Simulation summary

At the GW (G₀W₀@PBE) level, lithium fluoride (at 10 GPa) shows a computed smallest valence-to-conduction band gap at the same k-point of 14.99 eV. Experiment gives LiF (Fm-3m) at ambient pressure a band gap of 13.6 eV (direct).
According to DFT-LDA, SnPtHf [F4̄3m, cubic] (remark: without LO-TO splitting) has a highest Γ-point phonon frequency of 177 cm-1.
At the SevenNet-l3i5+D3(BJ) (machine-learned potential) level, 3R-molybdenum disulfide [R3m, rhombohedral] shows a single-crystal elastic constant C44 of 13.27 GPa and a νH of 0.296. In the lab, it shows a C44 of 16.9 GPa (3-layer polytype, Raman interlayer shear modes).
According to revPBE, TaSiC₂ [P3m1, trigonal] has a D(E) averaged from about 0.2 eV below to about 0.2 eV above EF of 0.209 states/eV per atom.